DFT results

triclinic HgGaCl$_{4}$ [P-1, no. 2], under an applied pressure of 4 GPa
functional: B3PW91
computed direct band gap: 4.231 eV

triclinic CH$_{3}$N$_{3}$O$_{2}$Se [P-1, no. 2]
functional: HSE06+BSE
exciton binding energy (lowest direct state): 3.274 eV
E$_{opt}$ (first bright exciton): 3.103 eV

rhombohedral InAl$_{4}$N$_{2}$As$_{3}$ [R3m, no. 160], same cell size and shape as InGa$_{4}$N$_{2}$As$_{3}$
functional: revTPSS
computed energy gap: 0.00 eV

chalcopyrite LiGaTe$_{2}$ [I-42d, no. 122]
functional: GGA-PBEsol
remark: without LO-TO splitting
ω$_{max}$(Γ): 321 cm-1
expt.: highest zone-centre phonon = 340 cm⁻¹ (Raman and infrared spectra)

SrAu2 [P6/mmm], on the lattice of BaAu2
functional: HSE12s
density of states N(E) averaged over approximately E$_{F}$ ± 0.2 eV: 0.306 states/eV per atom
Fermi-surface average of v$_{F}$: 9.031 10⁵ m/s

Ba5AuZn4 [P4/mmm], +0.75% uniaxial strain along [100]
functional: BEEF-vdW
computed energy gap: 0.00 eV

orthorhombic ZnTi$_{2}$O$_{4}$ [Cmcm, no. 63]
functional: PBEsol+DMFT
highest long-lived on-site d-electron moment in the paramagnetic (PM) phase: 0.203 μ_B
largest unscreened (instantaneous) d-shell local moment: 1.341 μ_B
ratio of the quasiparticle effective mass to the band mass: 1.435

trigonal In$_{8}$N$_{3}$As$_{4}$P [P3m1, no. 156]
functional: GGA-PBEsol
density of states N(E) averaged over approximately E$_{F}$ ± 0.4 eV: 0.131 states/eV per atom

orthorhombic Nb$_{2}$WMoO$_{8}$ [Cmmm, no. 65]
functional: SevenNet-0 (machine-learned potential)
remark: doubtful: it relaxed to a cell whose proportions differ from the given one's by over 8%; without LO-TO splitting
ω$_{max}$(Γ): 549 cm-1

BaOsGeO6 [P-31m]
functional: TM
remark: doubtful: it includes the strain energy of another functional's geometry
energy relative to the P312 ordering: 133.5 meV/atom

CuS2C2O6F6 [P-1], -0.5% uniaxial strain along [010]
functional: LDA+U
largest on-site spin moment: 0.713 μ_B

triclinic ScSeTe [P-1, no. 2]
functional: r2SCAN meta-GGA
remark: doubtful
static relative permittivity: 21.6

hexagonal Zr$_{2}$Sn [P6$_{3}$/mmc, no. 194]
functional: HSE06 hybrid DFT
bulk modulus B$_{0}$: 116 GPa

rhombohedral Cd$_{2}$InSbO$_{6}$ [R3, no. 146], uniaxial strain ∥ [0001]: +2.25%
functional: sX-LDA
computed direct band gap: 2.156 eV

monoclinic SbGaO$_{3}$ [Cm, no. 8]
functional: GGA-PBEsol
computed energy gap: 2.34 eV

Ba2HgS3 [Pnma]
functional: evGW0@r²SCAN
computed direct band gap: 2.624 eV

tetragonal SbSO [I4/mmm, no. 139], under an applied pressure of 6 GPa
functional: GGA-PBEsol
density of states N(E) averaged over approximately E$_{F}$ ± 0.2 eV: 0.109 states/eV per atom

AuIn [Pnma]
functional: r2SCAN meta-GGA
lattice parameter a: 6.857 angstrom
length of lattice vector b: 3.972 angstrom
lattice constant c: 6.247 angstrom
density ρ: 12.17 g/cm3
nearest-neighbor distance averaged over all atoms: 2.810 angstrom
shortest Au–neighbor distance in the first coordination shell: 2.810 angstrom

MoSe2 [P-6m2]
functional: r²SCAN+D3(BJ)
volume: 21.1 Å³/atom

Ba4AsTe2I [I4/mmm]
functional: GGA-PBEsol
elastic modulus C$_{13}$: 9.36 GPa
elastic modulus C$_{33}$: 62.34 GPa
elastic modulus C$_{44}$: 10.31 GPa
Voigt-Reuss-Hill Poisson ratio ν$_{VRH}$: 0.265
longitudinal wave velocity of the polycrystalline aggregate: 3.193 km s⁻¹
transverse acoustic velocity v$_{T}$ in polycrystalline form: 1.807 km s⁻¹

In7GaSe4S4 [P3m1], at 2 GPa
functional: SCAN+rVV10
conduction-band effective mass: 0.16 mₑ

orthorhombic PtZn$_{7}$Ni [Fmm2, no. 42]
functional: r²SCAN+rVV10
density of states N(E) averaged over approximately E$_{F}$ ± 0.2 eV: 0.300 states/eV per atom

trigonal LiIn$_{2}$F$_{6}$ [P321, no. 150]
functional: GGA-PBEsol
formation energy per atom: -2.43 eV/atom

monoclinic PbSn$_{2}$Se$_{3}$ [P2$_{1}$/m, no. 11]
functional: PET-OMat-S (machine-learned potential)
volume: 28.7 Å³/atom